Volume: theory against experiment

### C6H4Au2Cl6N2S2 (C2/c)
| source | value | notes |
|---|---|---|
| r2SCAN+rVV10 | 17.77 Å³/atom | calculated |
| measured | 18.07 Å³/atom | 100 K, diffraction |

### HoCo3B2 (P6/mmm)
| source | value | notes |
|---|---|---|
| MACE-MPA-0 (machine-learned potential) | 10.7 Å³/atom | calculated |
| LDA+U | 10.19 Å³/atom | calculated |
| SevenNet-l3i5 (machine-learned potential) | 10.85 Å³/atom | calculated |
| r²SCAN | 10.61 Å³/atom | calculated |
| PBEsol | 10.42 Å³/atom | calculated |
| measured | 10.99 Å³/atom | diffraction |

### VF5 (Pnma)
| source | value | notes |
|---|---|---|
| r2SCAN+rVV10 | 12.96 Å³/atom | calculated |
| measured | 14.16 Å³/atom | diffraction |

### MoAs2O7 (P21/c)
| source | value | notes |
|---|---|---|
| r2SCAN+D4 | 14.09 Å³/atom | calculated |
| r²SCAN | 14.59 Å³/atom | calculated |
| r2SCAN+U+rVV10 | 13.92 Å³/atom | calculated |
| measured | 14.08 Å³/atom | 293 K, diffraction |